Crystal; Space group; Case; experiment; Theory; Remark; Result
TiSnS2Se2; #156; at the lattice parameters of HfSnS2Se2; -; DFT-PBE; -; hole effective mass (harmonic mean over directions) 0.180 m0
Ge2SSe; P21/m; +1.5% shear strain between [100] and [010]; unstrained Ge2SSe (alloy, Pnma): band gap = 1.38 eV (polarised absorption and photoreflectance); HSE06@PBE; doubtful: the step to a band edge, which was taken from another method's bands, may not hold here; calculated VBM–CBM gap 1.42 eV
lanthanum orthotantalate (LaTaO4); #123; at the lattice parameters of LuTaO4; -; rSCAN; -; effective mass of electrons 0.75 m0
In2Ga2SeTe3; #42; +3.6% [010]/[100] shear strain; -; DFT-PBE; -; "average nearest-neighbour interatomic distance 2.770 angstrom; distance from selenium to the closest atom in its first coordination shell 2.465 angstrom; distance from Se to its farthest first-shell neighbor 2.465 angstrom"
SnGe2SiO8; #35; (001)-plane biaxial strain: +1%; -; rigid-ion Morse (force field); -; "strain energy 2.890 meV/atom; average in-plane stress (tensile positive) 4.651 GPa"
Bi2SSeTe; #160; -; -; SevenNet-l3i5+D3(BJ) (machine-learned potential); -; volume per atom 28.8 A^3/atom
Ti2MnFe; P4/mmm; -; -; DFT (LDA); -; "electronic DOS in a window of about ±0.2 eV centered on the Fermi energy 0.702 states/eV per atom; average v_F 3.554 10⁵ m/s; electron spin polarization in an energy window around E_F -28.92 %; largest atomic spin magnetic moment 0.571 μ_B"
molybdenum(IV) selenide (MoSe2); -; 2D sheet, both in-plane lattice constants changed by +2%; -; revPBE; -; VBM depth below vacuum 5.33 eV
Ga5AlP5As; #8; -; -; HSE06@PBE; -; calculated VBM–CBM gap 1.22 eV
Li2TlBiCl6; #225; -; -; DFT-PBEsol; -; wavenumber of the lowest-lying optical phonon at the Brillouin zone centre (negative if imaginary) -166.6 cm-1
LaYAl2O6; #155; -; -; LAK; doubtful; hole effective mass (harmonic mean over directions) 1.722 m0
hexagonal close-packed titanium; -; (0001)-plane biaxial strain: +1%; unstrained Ti (P63/mmc): volume = 17.66 Å³/atom (diffraction); GFN1-xTB (tight binding); -; volume per atom 18.4 A^3/atom